Computed values

monoclinic Sb2Te2Se in P21/m was studied in DFT-LDA, where its volume per atom equals 29.9 Å3/atom. Measurements on Sb2Te2Se (R-3m) find a volume of 30.32 Å³/atom (302 K, diffraction). Within DD-r2SCANH, tetragonal ordered PbS0.5Te0.5 in I-42d is found to have a calculated bandgap of 1.30 eV. Within PET-OMAD-S+D3(BJ) (machine-learned potential), rhombohedral zinc silicon nitride (ZnSiN2) in R3m is found to have an incompressibility of 191 GPa. Within r2SCAN meta-GGA, tetragonal TiPt6Pd in P4/mmm (ε_biax = +1% in the (001) plane) is found to have a lattice constant a of 5.613 Å, a length of lattice vector c of 3.861 Å, a ρ of 18.09 g cm⁻³, a mean nearest-neighbor separation of 2.755 Å, a d_min(Ti–first shell) of 2.740 Å and a longest Ti–X distance (X = first-shell neighbor) of 2.806 Å. tetragonal NiPtCu8 in P4/m was studied in DFT (PBEsol), where its ΔHf equals -0.03 eV atom⁻¹. orthorhombic Ca2MgS3 in Immm was studied in DFT (PBEsol), where its volume per atom equals 20.7 Å3/atom. Within DFT-LDA, trigonal HfV2S4Se2 in P-3m1 (constrained to the HfZr2S4Se2 lattice) is found to have a net spin moment of 0.25 μB/atom. Within DFT (PBEsol), rhombohedral TiNb5N6 in R32 (remark: without LO-TO splitting) is found to have a highest Γ-point phonon frequency of 628 1/cm. wurtzite manganous oxide was studied in SCAN+rVV10 (remark: not the ground state), where its volume per atom equals 13.4 Å3/atom. When it is measured, the volume is 13.26 Å³/atom (diffraction). Within r2SCAN meta-GGA, tetragonal tantalum disilicide (TaSi2) in P4/nmm is found to have a ΔHf of -0.35 eV atom⁻¹. In the lab, TaSi2 (P6222) shows a formation enthalpy of -27.9 kcal/mol (298 K). orthorhombic TaRh2 in Cmcm (ε_biax = -2.4% in the (010) plane) was studied in DFT-LDA, where its volume per atom equals 14.2 Å3/atom. orthorhombic Mn2SiSe4 in Cmmm was studied in MACE-MPA-0 (machine-learned potential), where its lowest optical phonon frequency at Γ (imaginary shown as negative) equals 79.18 1/cm.